Crystal & Space group & Case & lab value & Theory & Remark & Result \\
\hline
HfZrN2O & Cm & - & - & MACE-MPA-0+D3(BJ) (machine-learned potential) & - & energy of formation -2.29 eV per atom \\
gold & - & neutral interstitial C (C$_{i}$), relative to the pure elements, supercell of 27 atoms & - & GGA-PBE & doubtful: it includes the strain energy of another functional's geometry & defect formation energy 5.02 eV \\
Al3GaN4 & P-43m & - & - & GGA-PBEsol & - & bulk modulus 199 GPa \\
YRh2Si2 & I4/mmm & Pt substituting for Rh, 1 in 10 & - & rSCAN & - & density of states within about 0.4 eV of the Fermi level 0.421 states/eV per atom \\
HfZrGe$_2$O$_8$ & No. 5 & Ga substitutional on Ge (Ga$_{Ge}$) (site 1 of 2), substituted fraction x = 1/4 & - & GGA-PBEsol & doubtful: it relaxed to a cell whose proportions differ from the given one's by over 8% & substitution energy 1.62 eV \\
NiCuAl2 & Cm & - & - & PET-OMat-S (machine-learned potential) & - & energy of formation -0.39 eV per atom \\
In$_2$Bi & No. 187 & (11-20) surface, d$_{slab}$ = 10.9 Å & - & GGA-PBEsol & - & surface energy 0.39 J/m² \\
antimony triselenide & No. 62 & - & volume 26.92 Å³/atom (diffraction) & PBE+D3(BJ) & - & volume 26.4 Å³ per atom \\
Ni$_2$In$_3$ & No. 164 & (0001) surface, d$_{slab}$ = 21.1 Å & - & GGA-PBE & - & work function 3.98 eV \\
RbBF$_4$ & No. 63 & substitutional Zn impurity at the B site, substitution level 1/6 & - & GGA-PBEsol & - & substitution energy 6.34 eV \\
hexagonal molybdenum ditelluride & - & - & - & r2SCAN+rVV10 & - & mean electron mass 0.51 electron masses \\
In$_2$Ga$_4$SeS$_5$ & - & Ge substitutional on Ga (Ge$_{Ga}$) (site 1 of 4) in a sheet, substituted fraction x = 1/12 & - & GGA-PBE & - & lattice constant a 3.779 Å; lattice constant b 19.62 Å; height between the outermost atoms 5.250 Å; mean distance from the doped site to its 4 nearest neighbours 2.552 Å; change in area per atom 1.127 % \\
In$_2$GaSb$_3$ & No. 156 & (11-20) surface, d$_{slab}$ = 4.5 Å & - & AM05 & - & electron affinity 3.51 eV \\
AlGaB$_4$N$_6$ & No. 6 & Si substitutional on B (Si$_{B}$) (site 1 of 4), substituted fraction x = 1/8 & - & GGA-PBEsol & doubtful & net spin moment of the cell 0.440 μB; largest spin moment on one atom 0.032 μB \\
ordered PtGe$_{0.5}$Si$_{0.5}$ & No. 31 & (100) surface, d$_{slab}$ = 9.1 Å & - & GGA-PBEsol & - & mean distance to the nearest neighbour 2.415 Å; distance between the film's outermost nuclei 7.618 Å; shortest distance between two atoms 2.336 Å \\
CsCl-type TiFe & - & (110) surface, d$_{slab}$ = 4.1 Å & - & WC & doubtful: it includes the strain energy of another functional's geometry & surface energy 2.65 J/m² \\
thallium indium disulfide-III & - & (11-20) surface, d$_{slab}$ = 3.8 Å & - & GGA-PBEsol & - & ionization potential 5.71 eV \\
Sn$_2$Pb$_5$Si & No. 6 & - & - & GGA-PBE & - & volume 38.8 Å³ per atom \\
ordered Sn$_{0.2}$Si$_{0.8}$C & No. 119 & - & - & mBJ & - & calculated widest gap near the Fermi level 1.915 eV; calculated gap between filled and empty levels 1.915 eV \\
niobium dioxide & No. 12 & (100) surface, d$_{slab}$ = 12.2 Å & - & r²SCAN & - & surface energy 1.52 J/m² \\
zinc-blende AlP & F-43m & neutral Al vacancy, 32-atom cell & - & vdW-DF-cx & doubtful: the moment doesn't fit the electron count, so bands are partly filled on this k-mesh & net spin moment of the cell 1.888 μB; largest spin moment on one atom 0.339 μB \\
ordered Ta$_{0.5}$Nb$_{0.5}$C & No. 166 & (11-20) surface, d$_{slab}$ = 9.4 Å & - & GGA-PBE & - & work function 4.04 eV \\
rock-salt cadmium oxide & - & neutral Cd vacancy (V$_{Cd}$), 32-atom supercell, Cd-rich conditions & - & GGA-PBE & doubtful & defect formation energy 3.61 eV \\
CoNiSi4 & R-3m & Ga substituting for Si (10-fold site), 1 in 16 & - & DFT-LDA & - & density of states within about 0.4 eV of the Fermi level 0.218 states/eV per atom \\
Al$_4$Te$_2$SeS & No. 156 & - & - & r2SCAN+D3(BJ) & - & calculated widest gap near the Fermi level 1.225 eV; calculated gap between filled and empty levels 1.225 eV \\
Mg$_2$CdZn$_3$S$_6$ & No. 156 & neutral Mg vacancy (V$_{Mg}$) (site 2 of 2), calculated in a cell of 36 atoms & - & GGA-PBE & doubtful: the moment doesn't fit the electron count, so bands are partly filled on this k-mesh & net spin moment of the cell 1.735 μB; largest spin moment on one atom 0.210 μB \\
Ti$_3$CN$_2$ & No. 164 & (10-10) surface, d$_{slab}$ = 7.8 Å & - & DFT-LDA & doubtful: it includes the strain energy of another functional's geometry & surface energy 3.71 J/m² \\
InGaAsBi & No. 160 & (11-20) surface, d$_{slab}$ = 8.8 Å & - & r2SCAN+D4 & - & ionization potential 4.63 eV \\
K$_2$NiO$_2$ & No. 139 & - & - & HSE & - & net moment 0.40 μB per atom \\
C54 titanium disilicide & No. 70 & (001) surface, d$_{slab}$ = 8.5 Å & - & GGA-PBEsol & - & mean distance to the nearest neighbour 2.502 Å; distance between the film's outermost nuclei 6.391 Å; shortest distance between two atoms 2.479 Å \\
Al3Ir & P63/mmc & Mo substituting for Al, 1 in 36 & - & r²SCAN & - & density of states within about 0.4 eV of the Fermi level 0.313 states/eV per atom \\
SnGeSSe & R3m & neutral Se vacancy, 28-atom cell & - & GGA-PBEsol & - & mean outward shift of the defect site's first shell of neighbours -0.019 Å; largest shift of a host atom 0.420 Å \\